Simulation summary

Compound  Symmetry  Case  lab value  Method  Remark  Result
LiCuS  R-3m, no. 166  -  -  r2SCAN+D4  -  V/N 14.3 Å3/atom
(0 0 1) Al<sub>5</sub>Pb<sub>2</sub>Te<sub>2</sub> surface  P4/m, no. 83  -  -  r2SCAN+rVV10  -  surface energy 0.34 J/m^2
TaB  I41/amd  -  -  r2SCAN, harmonic  -  r2SCAN frequency of the lowest optical mode at Γ (negative values denote imaginary frequencies) 124 cm^-1; largest vibrational wavenumber at the Brillouin-zone centre (r2SCAN, LO shift omitted) 602 cm^-1; softest cell-doubling zone-boundary phonon in r2SCAN (imaginary frequencies given as negative) 67 cm^-1; r2SCAN most negative phonon frequency (0 if no imaginary modes) 0 cm^-1; ω<sub>max</sub> (r2SCAN) 680 cm^-1; average phonon frequency ⟨ω⟩ calculated with r2SCAN 370 cm^-1
zircon-type YPO<sub>4</sub>  -  temperature: 300  thermal conductivity = 12.02 W/(m K) (polycrystal, 98% dense, 293 K, from thermal diffusivity and specific heat)  DFT-r2SCAN  -  κ<sub>L</sub> along the highest-κ direction at 300 K (r2SCAN, BTE) 22.46 W m-1 K-1; mean κ<sub>lat</sub> at 300 K with no phonon–isotope scattering (r2SCAN phonon BTE) 17.23 W m-1 K-1; 4ph scattering rate Γ<sub>4ph</sub> normalised by the total rate for heat-carrying modes at 300 K (BTE with r2SCAN force constants) 5.8 %; phonon mean free path at which the normalized cumulative κ<sub>L</sub> reaches 0.5 (BTE with r2SCAN, T = 300 K) 46.4 nm; BTE-calculated LTC along the a axis at 300 K using r2SCAN 14.57 W m-1 K-1; κ<sub>ph</sub>(300 K) parallel to b from the Peierls–Boltzmann equation at the r²SCAN level 14.57 W m-1 K-1
Pd<sub>3</sub>PtI<sub>4</sub>Br<sub>4</sub>  P2<sub>1</sub>, no. 4  -  -  an optimally tuned hybrid (PBE-based)  -  tuned fraction of short-range exact exchange 38.0 %; position variance ⟨r²⟩ − ⟨r⟩² of the tuning Wannier function 2.35 Å²
Pt3Zn2Ga  Pmmm  -  -  optB86b-vdW  -  V/N 14.5 Å3/atom
C5A3 (Ca<sub>5</sub>Al<sub>6</sub>O<sub>14</sub>)  -  -  -  DFT-HSE06  -  phonon MFP at 50% of cumulative κ<sub>L</sub> at 300 K from the HSE06 Boltzmann transport equation 24.1 nm; τ<sub>4ph</sub>⁻¹/τ<sub>tot</sub>⁻¹ for heat-carrying phonons at T = 300 K (HSE06, Boltzmann equation) 15.0 %
BeZnP<sub>4</sub>  C222<sub>1</sub>, no. 20  -  -  r2SCANh  -  V/N 18.0 Å3/atom
BaAl<sub>3</sub>  Cmcm, no. 63  spin-orbit: if heavy  -  linear response in r2SCAN  -  electron-phonon mass enhancement parameter λ 0.48
Zn4Ga5Al3O16  R3m  -  -  AMSET (on r2SCAN's bands)  -  electron mobility (μ<sub>e</sub>) in the PD 258.0 cm2/V·s; μ<sub>h</sub> (photodiode) 6.0 cm2/V·s
rock salt ScN  Fm-3m, no. 225  -  -  perturbation theory (r2SCAN)  -  electronic relative permittivity ε<sub>el</sub> provided to AMSET 10.2
Ac<sub>2</sub>BiO<sub>2</sub>  Cmce, no. 64  temperature: 300, bands: hse06  -  derived from Boltzmann transport at a constant relaxation time (r2SCAN's bands fitted to HSE06's, with spin-orbit coupling), and from Boltzmann transport with scattering in proportion to the density of states (r2SCAN's bands fitted to HSE06's, with spin-orbit coupling)  -  undoped Seebeck coefficient at 300 K on which both scattering models agree 250 uV/K
V4PtAu5N2  P-6m2  -  -  DFT-r2SCAN  -  bulk modulus B 178 GPa
RuWO<sub>4</sub>  Cmmm, no. 65  -  -  r2SCAN+U  -  bulk modulus B 261 GPa
Ag<sub>6</sub>O<sub>8</sub>(SO<sub>4</sub>)  F-43m, no. 216  -  -  DFT-HSE06  -  calculated E<sub>g</sub> (direct) 1.27 eV; calculated band gap with SOC 0.99 eV
CaBi5  P-3m1  (0001) surface  -  DFT-r2SCAN  perhaps lowered by a distortion  surface energy 0.19 J/m^2
LuScPd4Ag4  Amm2  -  -  DFT-PBEsol  -  shear modulus 61 GPa; elastic modulus (E) 159 GPa
CsSbCl<sub>3</sub>  Pm-3m, no. 221  -  -  r2SCAN+rVV10, from the Fermi surface  -  directionally averaged Drude plasma energy 4.41 eV
RbNaMgCl<sub>4</sub>  P2<sub>1</sub>/c, no. 14  -  -  Boltzmann equation in r2SCAN  -  average phonon linewidth-to-frequency ratio at 300 K from the Boltzmann transport equation with r2SCAN 15.96 %
Ni<sub>5</sub>Al<sub>6</sub>O<sub>14</sub>  P-1, no. 2  -  -  DFT-HSE06  -  calculated bandgap energy 4.74 eV
V<sub>2</sub>O<sub>5</sub>  P4/n, no. 85  temperature: 300  -  derived from AMSET without the carriers' screening of phonons (r2SCAN's bands fitted to HSE06's, with spin-orbit coupling), and from the phonons' Boltzmann equation (r2SCAN+rVV10)  -  dimensionless figure of merit at 900 K, optimised over electron concentration, with the phonon thermal conductivity scaled from 300 K 0.27
SiS<sub>2</sub>  P4/nmm, no. 129  -  -  DFT-r2SCAN  -  shear modulus 5 GPa; elastic modulus (E) 13 GPa
AuSbTe  C2/c, no. 15  temperature: 600, doping: 19  -  a constant relaxation time in r2SCAN with spin-orbit coupling  -  CRTA Seebeck coefficient α at 600 K for 10¹⁹ cm⁻³ electron doping -161 uV/K; thermopower at 600 K for 10¹⁹ cm⁻³ hole doping within the constant scattering time approximation 92 uV/K
TeO<sub>2</sub>  Ima2, no. 46  -  TeO2 (alpha, tetragonal paratellurite, P41212): electronic permittivity = 5.38 (single crystal, along c, 300 K, FT-IR reflectance)  DFT-HSE06  -  ε<sub>∞</sub> 4.08; min. optical phonon freq. (Γ point) 44 cm^-1; maximum zone-center phonon frequency with LO-TO splitting 844 cm^-1